Calculated properties

Compound & Symmetry & Case & experiment & Theory & Remark & Result \\
\hline
HgP2Ru & R3m, no. 160 & - & - & PBE & - & volume 21.2 Å³/atom \\
beta-N4Sn3 & - & - & - & PBEsol+D3 & - & lowest optical phonon at the zone centre (negative if imaginary) -110.2 cm⁻¹ \\
CdHg3S2Te2 & P4/mmm, no. 123 & - & - & PBE & - & volume 25.6 Å³/atom \\
CrMnSeTe & P3m1, no. 156 & - & - & r2SCAN & doubtful: the run may have ended in a false, metastable or unconverged electronic or spin state & density of states within about 0.2 eV of the Fermi level 0.996 states/eV per atom; mean Fermi velocity 2.108 10⁵ m/s \\
Pb3HfSn2O9 & P4/mmm & - & - & PBE & - & mean electron mass 0.32 m_e \\
Al5Ir & R-3c, no. 167 & - & - & PBE & - & density of states within about 0.4 eV of the Fermi level 0.411 states/eV per atom \\
CoFePt & Imm2, no. 44 & +2% [010] uniaxial strain, lateral dimensions fixed & - & PBEsol & - & net moment 1.59 μB/atom \\
hcp Zn & - & - & volume 15.21 Å³/atom (diffraction) & rSCAN & - & volume 14.5 Å³/atom \\
BiSb5Sn3Te12 & - & 2D slab & - & r2SCAN & - & ionization energy 5.02 eV \\
GaS & - & 2D slab, in-plane εxx = εyy = +2.4% & - & PBE0 & - & ionization energy 7.06 eV \\
C2GePb3 & Imm2, no. 44 & - & - & PET-OMat-S (machine-learned potential) & - & energy of formation 1.11 eV/atom \\
rhombohedral GeTe & - & - & - & PBE & - & lowest optical phonon at the zone centre (negative if imaginary) 90.89 cm⁻¹ \\
Ag5AuSn2 & Pmm2 & - & - & PET-OMAD-S (machine-learned potential) & - & energy of formation -0.06 eV/atom \\
MoP & P63/mmc, no. 194 & P63/mmc starting geometry & MoP (P-6m2): volume 14.35 Å³/atom (diffraction) & WC & - & volume 14.3 Å³/atom \\
GaS2Se2V & P-4m2, no. 115 & - & - & PBE+D3(BJ) & - & energy of formation -0.48 eV/atom \\
AlCd2InO5 & P63/mmc, no. 194 & - & - & MACE-MPA-0 (machine-learned potential) & - & volume 13.6 Å³/atom \\
HfO3Pb & R3m, no. 160 & under biaxial strain of +2% in the (0001) plane & unstrained HfO3Pb (perovskite, Pbam): band gap 3.4 eV (optical measurement) & PBE & - & computed band gap 2.96 eV \\
zincblende SZn & - & +0.75% axial strain in the [111] direction & - & PBE+D3(BJ) & - & energy relative to the unstrained cell 0.434 meV/atom; uniaxial stress, positive in tension 0.795 GPa \\
InGaAlAs3 & P63mc & - & - & PBEsol & without LO-TO splitting & top optical phonon 361 cm-1 \\
O3SrZr & R3m, no. 160 & - & O3SrZr (Pnma): formation enthalpy -1767.3 kJ/mol (298 K) & MACE-MPA-0 (machine-learned potential) & - & energy of formation -3.36 eV/atom \\
Rb3SbSe4 & I-42m, no. 121 & - & - & PW91 & - & computed smallest direct gap 1.507 eV \\
B2C2MnRu3 & P-6m2, no. 187 & - & - & PBEsol & - & density of states within about 0.2 eV of the Fermi level 0.708 states/eV per atom \\
rocksalt OZn & - & -1% axial strain in the [110] direction & unstrained OZn (P63mc): volume 11.90 Å³/atom (293 K, diffraction) & PBEsol+D3 & - & volume 9.4 Å³/atom \\
Fe & Fm-3m, no. 225 & - & Fe (Im-3m): longitudinal speed of sound 5.84 km/s; Fe (bcc, Im-3m): Poisson's ratio 0.293; Fe (fcc, Fm-3m): ordered moment 0.7 μB (for Fe, metastable fcc phase) & PBEsol & doubtful & elastic constant C12 198.0 GPa; largest spin moment on one atom 0.446 μB; Poisson's ratio (Hill average) 0.220; longitudinal speed of sound in a polycrystal 7.610 km/s \\
FeSi2 & P6/mmm, no. 191 & - & FeSi2 (P4/mmm): volume 12.88 Å³/atom (diffraction) & PET-OMat-S (machine-learned potential) & - & volume 13.0 Å³/atom \\
In2SeS & - & sheet & - & PBEsol & without LO-TO splitting & top optical phonon 276 cm-1 \\
2H-Au & - & under biaxial strain of +0.5% in the (11-20) plane & - & optB88-vdW & without LO-TO splitting & top optical phonon 142 cm-1 \\
Mn3Al & I4/mmm & +2% biaxial strain in the (001) plane & - & PBE & - & net moment 0.28 μB/atom \\
A-type La2O3 & - & under biaxial strain of -4.5% in the (11-20) plane & - & PBEsol & - & energy relative to the unstrained cell 33.72 meV/atom; mean in-plane stress, positive in tension -7.669 GPa \\
CdO6Sn2Zn & R3, no. 146 & +3.6% [0001] uniaxial strain, lateral dimensions fixed & - & PBE & - & energy relative to the unstrained cell 6.095 meV/atom; uniaxial stress, positive in tension 4.175 GPa \\
CoFe3Ni4Pt4 & Pmm2, no. 25 & - & - & PET-OMat-S (machine-learned potential) & - & shear modulus (Hill average) 93.25 GPa; Young's modulus (Hill average) 220.0 GPa; Poisson's ratio (Hill average) 0.180; longitudinal speed of sound in a polycrystal 4.223 km/s; transverse speed of sound in a polycrystal 2.639 km/s; elastic Debye temperature 369.7 K \\
ScRuB & P-62m & - & - & PBEsol & - & density of states within about 0.2 eV of the Fermi level 0.766 states/eV per atom \\